Computed values

Al$_{3}$B$_{5}$N$_{8}$ [Cm], -2% strain applied along the [100] axis; PBEsol; volume 7.4 A^3/atom
CuPt-ordered In$_{0.5}$Ga$_{0.5}$P; PBEsol (remark: without LO-TO splitting); ω$_{max}$(Γ) 351 cm-1 [observed: In0.5Ga0.5P (alloy, F-43m): highest zone-centre phonon 372 cm⁻¹ (infrared transmission)]
Zr$_{3}$Nb$_{2}$C$_{5}$ [I4/mmm], in the Ta$_{3}$Nb$_{2}$C$_{5}$ lattice; PBE; density of states N(E) averaged over approximately E$_{F}$ ± 0.2 eV 0.282 states/eV per atom
inverse spinel nickel cobaltite [Imma]; PBE+U; a-axis lattice constant 5.750 angstrom; cell parameter along the b axis 5.806 angstrom; c lattice constant 8.307 angstrom
ordered InTe$_{0.5}$Se$_{0.25}$S$_{0.25}$ [Fmm2], biaxially strained by +1% in the (010) plane; LDA; calculated energy band gap 0.00 eV
GeHf$_{2}$N$_{4}$ [Pm]; PBEsol (remark: doubtful: it includes the strain energy of another functional's geometry); E$_{form}$ -1.07 eV atom⁻¹
AgFe$_{2}$BiO$_{4}$ [P4/nmm]; r2SCAN; net magnetization 0.00 Bohr magnetons per atom
KInHf$_{2}$Se$_{6}$ [Amm2], external pressure of 4 GPa; PBEsol (remark: doubtful: the cell's symmetry or starting geometry may have kept it from a lower structure); volume 26.0 A^3/atom
ordered Sr$_{0.5}$Ca$_{0.5}$TiO$_{3}$ [I-42m], +1% strain applied along the [110] axis; r2SCAN; total energy per atom referenced to zero strain 0.878 meV/atom; uniaxial stress σ (positive in tension) 2.672 GPa
Mn$_{2}$CoCuSb$_{2}$ [R3m]; PBE; a-axis lattice constant 4.204 angstrom; c lattice constant 20.62 angstrom; ρ 7.509 g/cm^3; mean nearest-neighbour (NN) spacing 2.525 angstrom
CoPdZnIn [F-43m], at 4 GPa; PBE; net magnetization 0.25 Bohr magnetons per atom
Hf3ZrO8 [Amm2], -2.4% uniaxial strain along [010]; PBEsol; maximum first-shell Zr–neighbour separation r$_{max}$ 2.089 angstrom; strain averaged over the two transverse directions 0.867 %
NbWRu2O8 [P2/m]; r2SCAN; density of states N(E) averaged over approximately E$_{F}$ ± 0.4 eV 0.526 states/eV per atom
Cs2HgTe2 [Pbam]; PBE+D3(BJ); m$_{e}$* 0.38 m_0
Li$_{8}$HfO$_{6}$ [R-3]; MACE-MPA-0 (machine-learned potential); volume 9.1 A^3/atom
ordered InP$_{0.8}$As$_{0.2}$ [I-4]; HSE06; calculated energy band gap 1.25 eV
ordered Cd$_{0.5}$Zn$_{0.5}$S [R3m], uniaxial [0001] strain of -2.4%, laterally clamped; PBEsol; m$_{h}$* (harmonic average over directions) 0.330 m_0; total energy per atom referenced to zero strain 5.451 meV/atom; uniaxial stress σ (positive in tension) -3.040 GPa
wurtzite CdS [P63mc]; MACE-MPA-0 (machine-learned potential); Hill-averaged shear modulus G$_{H}$ 14.73 GPa; VRH-averaged elastic modulus E 40.31 GPa; single-crystal elastic constant C11 70.68 GPa; single-crystal elastic constant C12 44.97 GPa; single-crystal elastic constant C13 35.34 GPa; single-crystal elastic constant C33 87.75 GPa [observed: shear modulus 15 GPa (hexagonal, 293 K, polycrystal average from single-crystal data), Young's modulus 42 GPa, C11 88.4 GPa (greenockite, single crystal), C12 54 GPa, C13 46.38 GPa (quoted from Bolef et al.), C33 93.6 GPa (hexagonal, single crystal, constant electric field)]
cubic CoPb$_{2}$TeO$_{6}$; HSE06 (remark: not the ground state); net magnetization 0.30 Bohr magnetons per atom
ordered In$_{2}$Hf$_{0.5}$Zr$_{0.5}$SiO$_{7}$ [Cm]; SevenNet-l3i5 (machine-learned potential); incompressibility 109 GPa
CoNiGeSi [P2$_{1}$/m]; PBEsol; density of states N(E) averaged over approximately E$_{F}$ ± 0.2 eV 0.359 states/eV per atom
La$_{2}$VCrO$_{6}$ [P4/mmm]; TPSS; density of states N(E) averaged over approximately E$_{F}$ ± 0.2 eV 0.289 states/eV per atom; spin polarization near the Fermi level 71.99 %; max. atomic spin moment m$_{s}$ 2.644 Bohr magnetons
alpha-sodium disulfide; GW (G₀W₀@PBE); calculated lowest direct bandgap 3.730 eV
ordered In$_{1.5}$Ga$_{0.5}$O$_{3}$ [R3]; GLLB-SC; calculated energy band gap 3.28 eV
corundum-type titanium(III) oxide; MACE-MPA-0 (machine-learned potential); volume 10.6 A^3/atom [observed: volume 10.53 Å³/atom (diffraction)]
TiMoN2 [P-3m1]; r2SCAN (remark: doubtful: it includes the strain energy of another functional's geometry); E$_{form}$ -1.11 eV atom⁻¹
ZnSn$_{2}$GeO$_{4}$ [Cm], biaxially strained by +1.2% in the (100) plane; LDA; calculated energy band gap 1.18 eV
HfPtS$_{4}$ [P3m1], in the HfSnS$_{4}$ lattice; r2SCAN+D3(BJ); m$_{e}$* 0.67 m_0
LaMn$_{2}$Si$_{2}$ [I4/mmm], biaxially strained by -3% in the (001) plane; revPBE; density of states N(E) averaged over approximately E$_{F}$ ± 0.2 eV 0.588 states/eV per atom; spin polarization near the Fermi level 10.08 %; max. atomic spin moment m$_{s}$ 1.808 Bohr magnetons [observed: unstrained LaMn2Si2 (I4/mmm): ordered moment 2.4 μB (for Mn, roughly, the total moment in a canted structure, at 2 K, by neutron diffraction)]
ordered Zr$_{0.5}$Ti$_{0.5}$Si$_{2}$ [Amm2], (001)-plane biaxial strain: +2.4%, cell clamped out of plane; LDA; density of states N(E) averaged over approximately E$_{F}$ ± 0.2 eV 0.265 states/eV per atom
cubic Rb$_{3}$Bi, -0.8% strain applied along the [110] axis; RPBE; volume 50.9 A^3/atom
YScSi$_{2}$O$_{7}$ [C2], biaxially strained by +0.75% in the (001) plane; PET-OMat-S (machine-learned potential); volume 12.6 A^3/atom